Calculated properties

AM05 gives K4SiGeSb4 (I222) (on the lattice of K4SiGeAs4) (remark: doubtful: the gap is so narrow that the bands may be crossed or inverted) a computed band gap of 0.1 eV.

mBEEF gives MgCdSnS<sub>3</sub> (Cm) a computed band gap of 1.0 eV.

r2SCAN+D4 gives Ga<sub>4</sub>Al<sub>3</sub>P<sub>3</sub>Sb<sub>4</sub> (R3m) (+6.75% shear strain between [0001] and [1-100]) (remark: doubtful: the gap is so narrow that the bands may be crossed or inverted) a computed band gap of 0.0 eV.

DFT-PBEsol gives α-Ti (+0.5% uniaxial strain along [11-20]) a computed band gap of 0.0 eV. In experiments on unstrained Ti (P63/mmc), the band gap is 0 eV (a metal, no gap).

HSE06+D3(BJ) gives Sn<sub>3</sub>GeS<sub>2</sub>Se<sub>6</sub> (P3m1) (+1.2% uniaxial strain along [1-100]) a computed band gap of 0.7 eV.

RS-DDH predicts that CsLaSe<sub>2</sub> (P-3m1) has a computed band gap of 3.4 eV.

GW (G₀W₀@r2SCAN) gives Mg5ZnTe6 (P31m) a computed band gap of 3.7 eV.

DFT (LDA) gives InO (Immm) a computed band gap of 0.4 eV.

DFT (LDA) predicts that CaMg<sub>2</sub>Bi<sub>2</sub> (P-3m1) has a computed band gap of 0.6 eV.

HISS+SOC gives Hg<sub>3</sub>Zn<sub>2</sub>SeTe<sub>4</sub> (R3m) a computed band gap of 0.2 eV.

DFT-PBEsol predicts that Ru3PtGeSi3 (P4mm) has a computed band gap of 0.0 eV.

DD-RSH-CAM predicts that MgTiF<sub>6</sub> (Fm-3m) (on the lattice of MgZrF6) has a computed band gap of 11.4 eV.

mBEEF predicts that Zn2HfO4 (C2/m) (+1% biaxial strain in the (010) plane) has a computed band gap of 3.5 eV.

DD-RSH-CAM gives Ba2SrB2O6 (R-3m) a computed band gap of 7.0 eV.

MS-PBEl gives ZrNi2As2 (I4/mmm) a computed band gap of 0.0 eV.

DFT-r2SCAN predicts that BaLaAuS<sub>2</sub>Se (Cmcm) has a computed band gap of 2.0 eV.